Calculated properties

Within HSE06, Ba3InP3 (Cmce) is found to have a computed E<sub>g</sub> of 1.30 eV.
Experimentally, Nd2CuO4 (I4/mmm) has a volume of 13.45 Å³/atom (20 K, diffraction). Within r²SCAN+U, orthorhombic Nd<sub>2</sub>CuO<sub>4</sub> (Cmce, orthorhombic) is found to have a volume of 13.1 Å³/atom.
Within r²SCAN+rVV10, cubic Sr<sub>3</sub>PbS<sub>4</sub> (Pm-3m, cubic) is found to have an incompressibility of 56 GPa.
In experiments on Mo3Ge (Pm-3n), the density is 9.7 g/cm³ (cubic). A15 Mo<sub>3</sub>Ge was studied in r2SCAN, where its ρ equals 9.96 g/cm^3, its energy above the convex hull of competing phases equals -85 meV/atom, its energy of cohesion equals 5.35 eV/atom and its total density of states (TDOS) at E<sub>F</sub> equals 0.46 per eV per atom.
Within Boltzmann equation in PET-MAD, on a structure that the potential relaxed and DFT didn't, with Ge's mass set to 28.1, HgGa2GeAs4 (I-42m) (temperature: 300, grain: 50, mass of: Ge, mass: 28.1) is found to have an average κ<sub>L</sub> at 300 K (MLIP, BTE, one element's mass modified) of 7.87 W m-1 K-1, a maximum directional κ<sub>lat</sub> at T = 300 K from the phonon BTE with an ML potential and an artificial mass for one element of 8.41 W m-1 K-1, a lattice thermal conductivity along the least conductive direction at 300 K (BTE, machine-learned potential, atomic mass of one element changed) of 6.79 W m-1 K-1, a κ<sub>lat</sub> anisotropy (max/min) at 300 K from the phonon BTE using an ML potential, with mass substitution on one element of 1.24, an average κ<sub>L</sub> at 300 K without isotope scattering (MLIP, BTE, one element's mass altered) of 7.95 W m-1 K-1 and an average fractional linewidth Γ/ω at T = 300 K from the ML-potential phonon BTE with a fictitious mass for one atomic species of 0.93 %.
orthorhombic Cd(NH<sub>3</sub>)<sub>2</sub>Cl<sub>2</sub> (Cmm2, orthorhombic) was studied in the Bethe-Salpeter equation (on r²SCAN's bands), where its BSE binding energy of the lowest singlet exciton equals 0.617 eV, its energy offset ΔE of the lowest optically bright exciton from the lowest singlet state equals 388 meV, its energy difference ΔE between the first non-dark singlet state and the lowest singlet state equals 388 meV and its E(S<sub>1</sub>) − E(T<sub>1</sub>) equals 373.8 meV.
Within PBEsol, the (101) surface of orthorhombic Mo<sub>6</sub>B<sub>5</sub> (Amm2, orthorhombic) is found to have a surface energy per unit area of 3.37 J m-2.
monoclinic LiGaAs<sub>4</sub> (P2<sub>1</sub>/c, monoclinic) was studied in r²SCAN+rVV10, where its volume equals 24.0 Å³/atom.
orthorhombic ZrPdPt<sub>2</sub> (Cmcm, orthorhombic) was studied in r2SCAN, where its net magnetization equals 0.00 Bohr magnetons per atom.
Within r2SCAN, trigonal SnGeSiO<sub>6</sub> (P312, trigonal) is found to have a net magnetization of 0.00 Bohr magnetons per atom.
Within r2SCAN, rhombohedral NaZn<sub>2</sub>ScO<sub>4</sub> (R-3m, rhombohedral) is found to have an incompressibility of 125 GPa.
CsCo2As2 (I4/mmm) was studied in r2SCAN, where its volume equals 21.5 Å³/atom.